DFT results

Q: What does DFT-r2SCAN give for indium-site cadmium (Cd_In) in Cu2In (No. 227) (1 in 8)?
A: The lattice constant a is 7.050 Å, the average distance from the dopant site to its 16 nearest neighbors is 2.946 Å and the atomic volume change ΔΩ/Ω0 is -0.285 %.

Task: estimate the DFT-HSE06 result for magnesium ditantalate (No. 136).
Answer: lattice constant a 4.723 Å and c-axis lattice parameter 9.185 Å
As measured, it has a = 4.719, c = 9.213 Å (polycrystal, X-ray diffraction).

Task: estimate the DFT-PBEsol result for Y2CoAg (No. 123).
Answer: lattice constant a 3.347 Å, c-axis lattice parameter 7.296 Å, theoretical density 7.001 g cm⁻³, average distance from each atom to its closest neighbor 2.931 Å and minimum atomic pair distance r_min 2.869 Å

Task: estimate the DFT-HSE06 result for CdSiPAs (No. 9).
Answer: lattice constant a 8.212 Å, cell parameter along the b axis 8.211 Å, c-axis lattice parameter 6.695 Å, theoretical density 4.538 g cm⁻³, average distance from each atom to its closest neighbor 2.359 Å and average distance between Si and its 4 nearest neighbours 2.307 Å

Task: estimate the DFT-r2SCAN result for Sc2Co3Ga (No. 166).
Answer: lattice constant a 5.002 Å and c-axis lattice parameter 11.51 Å

Task: estimate the DFT-PBEsol result for VPdNi4 (No. 216).
Answer: lattice constant a 6.506 Å

Task: estimate the DFT-HSE06 result for Zn3S2Se (No. 36).
Answer: lattice constant a 3.897 Å, cell parameter along the b axis 20.25 Å, c-axis lattice parameter 6.387 Å, theoretical density 4.471 g cm⁻³, average distance from each atom to its closest neighbor 2.368 Å and minimum atomic pair distance r_min 2.347 Å

Q: What does DFT-r2SCAN give for indium-site magnesium (Mg_In) (8-fold site) in La9Ru4In5 (No. 139) (1 in 10)?
A: The lattice constant a is 10.89 Å, the c-axis lattice parameter is 8.385 Å, the average distance from the dopant site to its 8 nearest neighbors is 3.487 Å and the atomic volume change ΔΩ/Ω0 is 0.191 %.

Q: What does DFT-r2SCAN give for gallium-site mercury (Hg_Ga) in Cr6GaAs (No. 200) (1 in 4)?
A: The lattice constant a is 4.567 Å, the average distance from the dopant site to its 12 nearest neighbors is 2.636 Å and the atomic volume change ΔΩ/Ω0 is 1.884 %.

Task: estimate the DFT-PBEsol result for AlZn2SbO6 (No. 146).
Answer: lattice constant a 5.112 Å, c-axis lattice parameter 13.43 Å, theoretical density 6.155 g cm⁻³, average distance from each atom to its closest neighbor 1.942 Å and average distance between Zn and its 3 nearest neighbours 1.980 Å

Task: estimate the DFT-r2SCAN result for Ge substituting for As in Sc4AsS4 (I4/m) (1 in 4).
Answer: lattice constant a 8.366 Å, c-axis lattice parameter 5.221 Å, average distance from the dopant site to its 4 nearest neighbors 2.626 Å and atomic volume change ΔΩ/Ω0 0.313 %

Q: What does DFT-r2SCAN give for aluminum-site tin (Sn_Al) (8-fold site) in Y3ScAl4 (No. 123) (1 in 16)?
A: The lattice constant a is 3.538 Å, the c-axis lattice parameter is 14.43 Å, the average distance from the dopant site to its 8 nearest neighbors is 3.169 Å and the atomic volume change ΔΩ/Ω0 is 1.105 %.

Task: estimate the DFT-HSE06 result for RbZnI3 (No. 12).
Answer: lattice constant a 13.78 Å, cell parameter along the b axis 10.81 Å, c-axis lattice parameter 6.050 Å, theoretical density 3.925 g cm⁻³, average distance from each atom to its closest neighbor 2.853 Å and conventional unit cell angle β 93.26 deg

Task: estimate the DFT-r2SCAN result for indium-site mercury (Hg_In) (site 2 of 2) in ordered In0.5Ga0.5Sb (No. 31) (1 in 8).
Answer: lattice constant a 4.461 Å, cell parameter along the b axis 18.00 Å, c-axis lattice parameter 6.326 Å, average distance from the dopant site to its 4 nearest neighbors 2.790 Å and atomic volume change ΔΩ/Ω0 -0.429 %

Task: estimate the DFT-r2SCAN result for Nb3TiC2Sn2 (No. 156).
Answer: lattice constant a 3.244 Å and c-axis lattice parameter 13.76 Å

Q: What does DFT-r2SCAN give for Hg substituting for Al in Mg3ZnAl3 (P63/m) (1 in 12)?
A: The lattice constant a is 7.938 Å, the c-axis lattice parameter is 4.733 Å, the average distance from the dopant site to its 12 nearest neighbors is 2.972 Å and the atomic volume change ΔΩ/Ω0 is 1.030 %.